(110)-oriented CaMgLaAg surface (#99), 5.3 Å film by DFT-r2SCAN => DOS near EF (about ±0.2 eV) 0.855 states/eV per atom
(100)-oriented WNiAl surface (#65), 8.1 Å film by HISS+SOC => DOS near EF (about ±0.2 eV) 0.457 states/eV per atom
(010)-oriented YPdGa2 surface (#63), 10.0 Å film by r2SCAN+D3(BJ) => DOS near EF (about ±0.2 eV) 0.457 states/eV per atom
BaMn2Ge2 (I4/mmm) by PBEsol+SOC => DOS near EF (about ±0.2 eV) 0.609 states/eV per atom, maximum spin magnetic moment on a single atom 2.274 Bohr magnetons, maximum on-site orbital magnetic moment (absolute value) 0.029 Bohr magnetons; vs experiment: ordered moment = 3.66 μB (for Mn, 2 K, neutron powder diffraction)
HfTaS2Se2 (#12) by rVV10 => DOS near EF (about ±0.2 eV) 0.401 states/eV per atom, G_Hill 26.53 GPa, isotropic Young's modulus in the Voigt–Reuss–Hill (VRH) scheme 65.32 GPa, Poisson's ratio (Voigt–Reuss–Hill average) 0.231
Pd4AuSn (C2/m), (110) surface, 14.2 Å film by optPBE-vdW => DOS near EF (about ±0.2 eV) 0.464 states/eV per atom
Mn2GaGe (I4mm), (110) surface, 5.7 Å film by HSE03 => DOS near EF (about ±0.2 eV) 0.317 states/eV per atom, electron spin polarization in an energy window around EF 18.32 %, maximum spin magnetic moment on a single atom 4.182 Bohr magnetons
(110)-oriented La4SbSe2S surface (#74), 12.2 Å film by DFT-r2SCAN => DOS near EF (about ±0.2 eV) 0.543 states/eV per atom
(10-11)-oriented La2CuAl6Si4 surface (#166), 3.6 Å film by DFT-HSE06 => DOS near EF (about ±0.2 eV) 0.338 states/eV per atom
(001)-oriented Y2ZrSb3 surface (#139), 9.0 Å film by DFT-r2SCAN => DOS near EF (about ±0.2 eV) 0.347 states/eV per atom
Mg5IrPd4 (#123) by DFT-r2SCAN => DOS near EF (about ±0.2 eV) 0.282 states/eV per atom
(110)-oriented LiNi2Si surface (#225), 9.7 Å film by DFT-HSE06 => DOS near EF (about ±0.2 eV) 0.413 states/eV per atom
(10-10)-oriented Fe3Al2Si surface (#194), 4.1 Å film by DFT (LDA) => DOS near EF (about ±0.2 eV) 1.228 states/eV per atom, electron spin polarization in an energy window around EF -50.91 %, maximum spin magnetic moment on a single atom 2.130 Bohr magnetons
(010)-oriented Al2B3As3Sb2 surface (#44), 3.7 Å film by rev-vdW-DF2 (remark: doubtful: the cells may differ in a second way, such as a distortion that only some of them made, so their differences needn't come from the stated change) => DOS near EF (about ±0.2 eV) 0.365 states/eV per atom
(111)-oriented Ti2Co6B surface (#225), 16.7 Å film by DFT-r2SCAN (remark: doubtful) => DOS near EF (about ±0.2 eV) 0.388 states/eV per atom, electron spin polarization in an energy window around EF -57.28 %, maximum spin magnetic moment on a single atom 1.301 Bohr magnetons
(001)-oriented PtNi2B surface (#63), 10.5 Å film by r2SCAN+rVV10 => DOS near EF (about ±0.2 eV) 0.575 states/eV per atom
Ti4Nb4Rh (I4/mmm), (100) surface, 9.6 Å film by DFT-PBEsol => DOS near EF (about ±0.2 eV) 1.206 states/eV per atom
(100)-oriented Co4Ni surface (#12), 3.5 Å film by vdW-DF2 => DOS near EF (about ±0.2 eV) 1.307 states/eV per atom, electron spin polarization in an energy window around EF -77.18 %, maximum spin magnetic moment on a single atom 1.820 Bohr magnetons
Sc3Ru2Pt, (101) film, about 12 Å thick ({310} on the underlying cubic axes) by DFT-HSE06 => DOS near EF (about ±0.2 eV) 0.334 states/eV per atom
(001)-oriented Au2Cu surface (#139), 17.2 Å film by DFT-PBEsol (remark: doubtful) => DOS near EF (about ±0.2 eV) 0.274 states/eV per atom
CaY4Rh5 (#123) by HSE12s => DOS near EF (about ±0.2 eV) 0.337 states/eV per atom
Sc3In2Se6, (010)-oriented film, about 12 Å thick (on the ordered crystal's own axes), with Al for the outermost In by DFT-r2SCAN => DOS near EF (about ±0.2 eV) 0.268 states/eV per atom
(110)-oriented RuRh2Co surface (#123), 7.5 Å film by DFT-r2SCAN => DOS near EF (about ±0.2 eV) 1.175 states/eV per atom, electron spin polarization in an energy window around EF -2.01 %, maximum spin magnetic moment on a single atom 2.196 Bohr magnetons
(100)-oriented MnNiP surface (#129), 8.4 Å film by DFT-HSE06 => DOS near EF (about ±0.2 eV) 0.262 states/eV per atom, electron spin polarization in an energy window around EF 27.45 %, maximum spin magnetic moment on a single atom 4.262 Bohr magnetons